Simulation summary

Calculations on MoSi2 (No. 66) (nonmagnetic calculation) with r2SCAN yield a volume of 13.3 Å³ per atom. Experimentally, MoSi2 (I4/mmm) has a volume of 13.42 Å³/atom (diffraction).
With G0W0 with the Bethe-Salpeter equation (from r2SCAN), we obtain for Nb2BaO6 (No. 162) (remark: estimated for the indirect exciton, with the direct one at 4.66 eV) a calculated optical gap by G0W0 and the Bethe-Salpeter equation of 4.39 eV. Experiment gives Nb2BaO6 (C2221) a band gap of 3.77 eV (powder, diffuse reflectance).
With r2SCAN, we obtain for orthorhombic perovskite GaGdO3 a shear modulus of 91 GPa and a Young's modulus of 235 GPa.
Calculations on the (013) surface of ZrFeCo (Imma) with r2SCAN yield a work function of 3.87 eV.